Simulation summary

At the MACE-MPA-0 (machine-learned potential) level, hexagonal YTiO3 (#194) shows a volume per atom of 13 A^3/atom. Measurements on YTiO3 (Pnma) find a volume of 11.47 Å³/atom (127 K, diffraction).
At the r2SCAN level, cubic ordered AlP0.5As0.5 (#216) shows a computed E_gap of 1.8 eV.
At the HSE06@PBE level, tetragonal LiGaO2 (lithium gallate) (#141) shows a computed E_gap of 4.7 eV. As measured, LiGaO2 (orthorhombic, Pna21) has a band gap of 5.6 eV.
According to r2SCAN, trigonal tellurium has a computed E_gap of 0.5 eV. In experiments on it, the band gap is 0.33 eV (hexagonal).